Calculations on the (11-20) surface of BaCaCu2Si2 in P-3m1 (6.1 Å film) with r2SCAN meta-GGA yield an average DOS within approximately ±0.2 eV of the Fermi level of 0.701 states/eV per atom.
Calculations on the (100) surface of MgPt5Al2 in I4/mmm (10.0 Å film) with r²SCAN+D3(BJ)-ATM yield an average DOS within approximately ±0.2 eV of the Fermi level of 0.429 states/eV per atom.
With SCAN+rVV10, we obtain for Al3BN2P2 in P3m1 an average DOS within approximately ±0.2 eV of the Fermi level of 0.034 states/eV per atom.
With r2SCAN meta-GGA, we obtain for Ga substituting for Zn in LaPdZn in Pnma (1 in 8) an average DOS within approximately ±0.4 eV of the Fermi level of 0.615 states/eV per atom.
Calculations on PdNiAu6 in I4/mmm with SevenNet-l3i5 (machine-learned potential) yield a minimum optical phonon frequency ω_min at the Γ point (imaginary modes negative) of 45.63 cm^-1.
With r2SCAN meta-GGA, we obtain for MgYPd5AsP in P4mm a ρ of 8.466 g/cm3, an average nearest-neighbor distance of 2.558 Å, a unit-cell parameter a of 4.143 Å, a c-axis lattice parameter of 8.586 Å, an average bond length from P to its 5 closest atoms of 2.347 Å and an average bond length from As to its 5 closest atoms of 2.437 Å.
With TM, we obtain for the neutral Mg vacancy (site 1 of 4) in Mg7CuO8 in P4/mmm (32-atom host supercell) (remark: doubtful: a missing or small moment may come from starting with too little spin, or none) an average DOS within approximately ±0.4 eV of the Fermi level of 0.052 states/eV per atom.
Calculations on the neutral Bi self-interstitial in Sr4Bi2O in P21/m (28-atom host supercell) with GGA-PBEsol (remark: doubtful) yield a total magnetization of the cell of 0.335 μB and a maximum local spin moment of 0.064 μB.
With DFT-LDA, we obtain for a Zr-on-Y substitution in YNi5B2 in Immm (site fraction 1/4) an average DOS within approximately ±0.4 eV of the Fermi level of 0.537 states/eV per atom.
With PET-OMat-S (machine-learned potential), we obtain for Ni4S (001) in P-421c (10.0 Å thick layer) a surface energy γ of 1.70 J/m^2.
Calculations on Li2CO3 in P63/mmc with evGW0@PBEsol yield a computed E_gap of 6.78 eV. Experimentally, Li2CO3 (C2/c) has an optical gap of 7.5 eV (roughly, between 7.1 and 7.6 eV by the onset's assumed shape, at 295 K, by reflection electron energy loss spectroscopy).
With rMS-RPBEl, we obtain for a neutral Ru vacancy in Ta2W2Ru in I4/mmm (25-atom cell) an average DOS within approximately ±0.4 eV of the Fermi level of 0.542 states/eV per atom.
With r²SCAN+SOC, we obtain for AuCu5 (10-10) in P-62m (3.9 Å thick layer) (remark: doubtful: it includes the strain energy of another functional's geometry) a surface energy γ of 1.61 J/m^2.
With r2SCAN meta-GGA, we obtain for Mg substituting for W in hexagonal WC in P-6m2 (6.25% Mg) a unit-cell parameter a of 2.924 Å, a c-axis lattice parameter of 2.828 Å, an average distance from the dopant site to its 6 nearest neighbors of 2.290 Å and an atomic volume change ΔΩ/Ω0 of 0.546 %.
With HSE06 hybrid DFT, we obtain for CsK2CdF5 (100) in Immm (8.7 Å thick layer) a valence band maximum below the vacuum level of 7.05 eV.
With HSE06 hybrid DFT, we obtain for the (001) surface of IrSbAs in P21/c (8.8 Å film) a work function φ of 4.78 eV.
Calculations on Li3Sb in Immm with PBEsol+D3(BJ) yield a volume per atom of 16.0 Å^3/atom. In experiments on Li3Sb (Fm-3m), the volume is 17.75 Å³/atom (diffraction).
With HSE06 hybrid DFT, we obtain for EuSnF7 (100) in P21 (11.8 Å thick layer) a total magnetic moment per atom of 0.67 μB/atom.
With OFR2, we obtain for the neutral Se vacancy (site 1 of 8) in TaNbW2Se8 in P3m1 (36-atom host supercell) an average DOS within approximately ±0.4 eV of the Fermi level of 0.306 states/eV per atom.
Calculations on Ba2SrCaO4 in P4/mmm with SevenNet-0 (machine-learned potential) yield a volume per atom of 19.3 Å^3/atom.
With rVV10, we obtain for Hf4S4Se3Te in P3m1 an average DOS within approximately ±0.4 eV of the Fermi level of 0.219 states/eV per atom.
Calculations on Mo2GaC (11-20) in R3m (6.0 Å thick layer) with r2SCAN meta-GGA yield a work function φ of 3.91 eV.
With BEEF-vdW, we obtain for Ba8Mg (110) in I4/mmm (10.1 Å thick layer) a computed E_gap of 0.00 eV.
Calculations on a Si-on-Ge substitution (site 2 of 4) in Y3Mn2Ge7 in Cmmm (Si doping level: 14.3%) with HISS yield an average DOS within approximately ±0.4 eV of the Fermi level of 0.361 states/eV per atom.